fluorite-type PtGa2 in Fm-3m by MS2 -> atomic volume 17.2 Å^3/atom; vs experiment: volume 17.21 Å³/atom (diffraction)
As2 B5 P2 Sb1 in I-4m2 by SCAN -> harmonic average of the effective mass of holes over crystal directions 0.260 m_e